DFT-PBEsol run on BeTe [F-43m], at 2 GPa (remark: without LO-TO splitting) finished: highest phonon wavenumber at q = 0 (without LO–TO splitting) = 492 cm⁻¹; vs lab value: BeTe (F-43m): highest zone-centre phonon 461 cm⁻¹ (film, Raman scattering)